Computed values

MoTlOCl4 (C2) / rev-vdW-DF2 / magnetization M: 0.14 μ_B/atom
cadmium chromium titanium oxide CdCr2TiO6 (R3) / HSE06 / magnetization M: 0.60 μ_B/atom
PuSb (Fm-3m) / LDA / magnetization M: 2.49 μ_B/atom; vs experiment: saturation moment per atom = 0.34 μB (single crystal, 5 K, SQUID magnetization)
tungsten vanadium sulfide W3VS8 (P-6m2), on the lattice of W3VSe8 / BEEF-vdW / magnetization M: 0.08 μ_B/atom